First-principles data

Task: estimate the revPBE+D3(BJ) result for wurtzite BN.
Answer: atomic volume 5.8 Å³ per atom
In experiments on BN (F-43m), the volume is 5.91 Å³/atom (diffraction).

Task: estimate the GGA-PBEsol result for NaCl-type CsF (ε_biax = +3% in the (001) plane).
Answer: atomic volume 27.6 Å³ per atom
Measurements on unstrained CsF (Fm-3m) find a volume of 27.11 Å³/atom (diffraction).

Q: What does PET-MAD-S 1.6 (machine-learned potential) give for Ti2InC in P63/mmc, #194?
A: The atomic volume is 15.0 Å³ per atom.

Q: What does PET-OMat-S (machine-learned potential) give for Zn3S2Se in P-3m1, #164?
A: The atomic volume is 17.6 Å³ per atom.